Calculated properties

When Mn3Co2IrSi6 [C2/m] is calculated with hybrid DFT (HSE06), the bulk modulus is 261 GPa.
When rhombohedral LiFeSn2O6 [R3, #146] (spins up-up-down) is calculated with DFT (r2SCAN), the magnetic moment is 0.17 Bohr magnetons per atom.
We ran r2SCAN+D3(BJ) on orthorhombic C6H5I2N [P212121, #19] (+2% biaxial strain in the (010) plane) and found that its maximum distance from H to its first-shell neighbors is 1.084 angstrom.
We ran DFT (LDA) on V2Pt6B [Fm-3m] and found that its calculated band gap E_g is 0.00 eV.
When SrP3 [C2/m] (at 2 GPa) is calculated with DFT (r2SCAN), the lattice constant a is 9.127 angstrom, the unit cell dimension b is 7.256 angstrom, the c is 5.648 angstrom, the calculated density is 3.492 g/cm³, the average nearest-neighbor distance is 2.388 angstrom and the shortest center-to-vertex distance in the Sr coordination polyhedron is 3.012 angstrom. As measured, SrP3 (C2/m) has a = 9.199 Å (quoted crystal data, on the paper's own axes).
When tetragonal Ti2Rh [I4/mmm, #139] (at 7.5 GPa) is calculated with hybrid DFT (HSE06), the density of electronic states g(E) within roughly 0.2 eV on either side of the Fermi level is 0.304 states/eV per atom and the average Fermi velocity is 5.907 10⁵ m/s.
We ran rVV10 on tetragonal Ir2ZnAl [P42/mmc, #131] (remark: doubtful: it includes the strain energy of another functional's geometry) and found that its E_form is -0.55 eV/atom.
When Hf2FeN [P63/mmc] is calculated with hybrid DFT (HSE06) (remark: doubtful), the E_form is -0.77 eV/atom.
We ran PET-OMat-S (machine-learned potential) on tetragonal Ni2AuIn [P42/mmc, #131] and found that its E_form is -0.05 eV/atom.
When monoclinic ZrTi3O8 [Pm, #6] is calculated with DFT (r2SCAN), the hole effective mass m_h* harmonically averaged over directions is 1.525 m₀.
We ran DFT (LDA) on Mn2NiZnC [P4/mmm] (spins up-up-down) and found that its calculated band gap E_g is 0.00 eV.
We ran DFT (r2SCAN) on rhombohedral WRu2Co [R-3m, #166] and found that its calculated density is 13.32 g/cm³, its average nearest-neighbor distance is 2.642 angstrom, its lattice constant a is 2.720 angstrom, its c is 25.97 angstrom and its average distance from the Ru site to its 12 nearest neighbors is 2.697 angstrom.
When orthorhombic V2Se5 [Pmmn, #59] is calculated with HSE06+D3, the calculated density is 4.037 g/cm³, the average nearest-neighbor distance is 2.241 angstrom, the lattice constant a is 4.457 angstrom, the unit cell dimension b is 14.50 angstrom, the c is 6.325 angstrom and the mean distance between the Se site and its first-shell neighbors is 2.378 angstrom.
When SeOH2 [Pca21] (at 1.5 GPa) is calculated with HSE06+D3, the calculated band gap E_g is 3.22 eV.
When monoclinic TaRh [P21/m, #11] is calculated with DFT (r2SCAN), the E_form is -0.50 eV/atom.
When Hf2Sn2S7Se [P3m1] is calculated with HISS, the calculated smallest direct gap is 2.341 eV.
When triclinic C12H12N2Te2 [P-1, #2] is calculated with HISS (remark: doubtful), the hole effective mass m_h* harmonically averaged over directions is 1.273 m₀.
When Y3CoAg2 [P4/mmm] is calculated with WC, the density of electronic states g(E) within roughly 0.2 eV on either side of the Fermi level is 0.767 states/eV per atom, the spin polarization around the Fermi energy is 4.58 % and the maximum local spin moment is 0.992 Bohr magnetons.
When orthorhombic GaIn5As3Sb3 [Pmm2, #25] is calculated with DFT (r2SCAN), the E_form is -0.30 eV/atom.
We ran DFT (r2SCAN) on trigonal BaSr2Ti3O9 [P-3m1, #164] (+2.4% uniaxial strain along [11-20]) and found that its strain-induced change in total energy is 6.158 meV atom⁻¹ and its σ_uniaxial (tensile > 0) is 6.897 GPa.
We ran MACE-MPA-0 (machine-learned potential) on rock-salt hafnium(III) nitride and found that its volume is 11.6 Å3/atom. Experiment gives it a volume of 11.53 Å³/atom (diffraction).
We ran optB88-vdW on hexagonal Ti4SnSb [P-6m2, #187] and found that its density of electronic states g(E) within roughly 0.2 eV on either side of the Fermi level is 1.154 states/eV per atom.
We ran DFT (r2SCAN) on tetragonal Mn2Co4AlGe [P4/mmm, #123] and found that its density of electronic states g(E) within roughly 0.2 eV on either side of the Fermi level is 0.438 states/eV per atom, its spin polarization around the Fermi energy is 61.31 % and its maximum local spin moment is 3.105 Bohr magnetons.
We ran DFT (r2SCAN) on orthorhombic MgLaNO [Pca21, #29] and found that its bulk modulus is 102 GPa.